* strontium dicarbide-I: r²SCAN lattice parameter a 4.102 Å [measured: a = 4.11 Å]
* pyrite-type manganese disulfide: B3LYP lattice parameter a 6.204 Å [measured: a = 6.102 Å (pyrite, 298 K, natural hauerite)]
* beta-strontium cyanamide: HSE lattice parameter a 3.988 Å, unit cell dimension c 15.050 Å [measured: a = 3.973, c = 15.028 Å (293 K, diffraction)]
* monoclinic KSi₂P₃ (space group C2/c, No. 15): r2SCAN-L lattice parameter a 10.157 Å, lattice parameter b 10.156 Å, unit cell dimension c 21.037 Å, β angle 96.95 °
* monoclinic CsCdInTe₃ (space group C2/c, No. 15): B3LYP lattice parameter a 13.019 Å, lattice parameter b 13.019 Å, unit cell dimension c 25.185 Å, β angle 97.43 °
* CdCl2-type NiCl2 (space group R-3m): vdW-DF-cx lattice parameter a 3.431 Å, unit cell dimension c 17.095 Å [measured: a = 3.483 Å (CdCl2 type)]
* yttrium orthoaluminate perovskite: LDA lattice parameter a 5.276 Å, lattice parameter b 7.292 Å, unit cell dimension c 5.116 Å [measured: a = 3.68 Å (perovskite, cubic or pseudocubic cell, on the paper's own axes)]
* Cd4As2Br3 (space group Pa-3): GGA-PBEsol lattice parameter a 12.614 Å [measured: a = 12.625 Å (150 K, diffraction)]
* cubic silver(I) molybdate (Ag₂MoO₄) (space group Fd3̄m, No. 227): PBE+D3 (remark: D3 may have made this false) lattice parameter a 9.317 Å [measured: a = 9.318 Å (β, cubic spinel)]
* AlB2-type yttrium diboride (space group P6/mmm, No. 191): r2SCAN+D4 lattice parameter a 3.290 Å, unit cell dimension c 3.849 Å [measured: a = 3.298, c = 3.843 Å (hexagonal)]
* monoclinic Pb₂VO₂(SeO₃)₂Cl (space group P2₁, No. 4): r2SCAN+D3 lattice parameter a 8.313 Å, lattice parameter b 5.277 Å, unit cell dimension c 10.666 Å, β angle 111.74 ° [measured: a = 8.333, b = 5.317, c = 10.71 Å (single crystal, 293 K, single-crystal X-ray diffraction, on the paper's own axes)]
* tetragonal Cs₂PdSe₈ (space group I4₁/acd, No. 142): optB86b-vdW lattice parameter a 14.971 Å, unit cell dimension c 12.820 Å
* tetragonal NaYTe₄O₁₀ (space group P4₂/nbc, No. 133): HSE lattice parameter a 8.979 Å, unit cell dimension c 13.357 Å [measured: a = 8.934, c = 13.485 Å (298 K, diffraction)]
* cubic rubidium hexabromotellurate: HSE lattice parameter a 10.987 Å [measured: a = 10.774 Å (synchrotron powder X-ray diffraction)]
* orthorhombic dicalcium germanide: optB88-vdW lattice parameter a 7.576 Å, lattice parameter b 4.817 Å, unit cell dimension c 8.970 Å [measured: a = 7.734, b = 4.834, c = 9.069 Å (diffraction, on the paper's own axes)]
* rock-salt SrO (space group Fm-3m): r2SCAN0 lattice parameter a 5.137 Å [measured: a = 5.156 Å (cubic)]
* monoclinic titanium trisulfide (TiS₃) (space group P2₁/m, No. 11): AM05 (remark: it relaxed far from the starting structure) lattice parameter a 4.932 Å, lattice parameter b 3.370 Å, unit cell dimension c 12.576 Å, β angle 93.93 ° [measured: a = 4.973, b = 3.405, c = 8.815 Å (powder XRD at room temperature, on the paper's own axes)]
* rock-salt zirconium mononitride (space group Fm3̄m, No. 225): r2SCAN+D4 lattice parameter a 4.576 Å [measured: a = 4.567 Å (NaCl type)]
* tetragonal Hf₂Au (space group I4/mmm, No. 139): HSE lattice parameter a 3.236 Å, unit cell dimension c 11.758 Å [measured: a = 3.231, c = 11.606 Å (X-ray powder diffraction)]
* tetragonal TlAgTe₂ (space group I4̄m2, No. 119): RPBE lattice parameter a 3.651 Å, unit cell dimension c 19.220 Å [measured: a = 3.92, c = 15.22 Å (298 K)]
* tetragonal zirconium orthosilicate (ZrSiO₄) (space group I4₁/amd, No. 141): GGA-PBE lattice parameter a 6.679 Å, unit cell dimension c 6.024 Å [measured: a = 6.6, c = 5.98 Å (zircon, single crystal, high (undamaged) zircon)]
* Pd2ZrSn (space group Fm-3m): optB86b-vdW lattice parameter a 6.587 Å [measured: a = 6.561 Å (cubic MnCu2Al-type full Heusler, 300 K, powder XRD)]
* orthorhombic LaNi (space group Cmcm, No. 63): optB88-vdW lattice parameter a 3.840 Å, lattice parameter b 10.831 Å, unit cell dimension c 4.367 Å [measured: a = 3.907, b = 10.81, c = 4.396 Å (on the paper's own axes)]
* monoclinic niobium pentafluoride (NbF₅) (space group C2/m, No. 12): GGA-PBEsol (remark: it relaxed far from the starting structure) lattice parameter a 10.308 Å, lattice parameter b 15.002 Å, unit cell dimension c 5.801 Å, β angle 92.13 ° [measured: a = 9.486, b = 14.297, c = 4.989 Å (single crystal, 100 K, single-crystal XRD, on the paper's own axes)]
* monoclinic gallium(III) bromide (GaBr₃) (space group P2₁/c, No. 14): optB86b-vdW lattice parameter a 8.855 Å, lattice parameter b 5.536 Å, unit cell dimension c 10.922 Å, β angle 107.67 °
* hexagonal Ni₂Mo₃O₈ (space group P6₃mc, No. 186): GGA-PBEsol lattice parameter a 5.725 Å, unit cell dimension c 9.688 Å [measured: a = 5.757, c = 9.88 Å (300 K, powder diffraction)]
* tetragonal thallium indium ditelluride (space group I4/mcm, No. 140): vdW-DF-cx lattice parameter a 8.410 Å, unit cell dimension c 7.172 Å [measured: a = 8.494 Å]
* baddeleyite (zirconium dioxide): LAK lattice parameter a 5.209 Å, lattice parameter b 5.239 Å, unit cell dimension c 5.417 Å, β angle 99.26 ° [measured: a = 5.147, b = 5.205, c = 5.319 Å (powder XRD, on the paper's own axes)]
* aluminum nitride (AlN): PBE0 lattice parameter a 3.105 Å, unit cell dimension c 4.967 Å [measured: a = 3.112, c = 4.98 Å]
* cubic rubidium calcium fluoride: r2SCAN+D3 lattice parameter a 4.432 Å [measured: a = 4.452 Å (cubic perovskite, X-ray powder diffraction)]
* B2 HfRu (space group Pm3̄m, No. 221): HSE lattice parameter a 3.230 Å [measured: a = 3.233 Å (diffraction)]
* antifluorite sodium sulphide: HSE lattice parameter a 6.520 Å [measured: a = 6.53 Å (fluorite, X-ray diffraction)]